Calculated properties

compound  symmetry  case  method  remark  result  lab value
TiFe2Cd  P4/mmm  -  HSE06  doubtful  net magnetization 1.0 μB/atom  -
Bi1 Ga1 Ir2 Nb2  I-42d, #122  -  PBEsol  -  directionally averaged hole effective mass (harmonic mean) 0.464 m_0; G_VRH 65.47 GPa; VRH-averaged elastic modulus E 175.0 GPa; C11 255.3 GPa; C12 141.8 GPa  -
zirconium trisulfide  Cmcm, #63  under uniaxial strain of +0.5% in the [001] direction  r2SCAN+D3(BJ)  doubtful  directionally averaged hole effective mass (harmonic mean) 2.241 m_0  unstrained ZrS3 (P21/m): hole mass 0.87 m_e (along b, nano-ARPES)
Sn3Si2GeN8  Cm  at 5 GPa  DD-RSH-CAM  -  calculated lowest direct bandgap 2.926 eV  -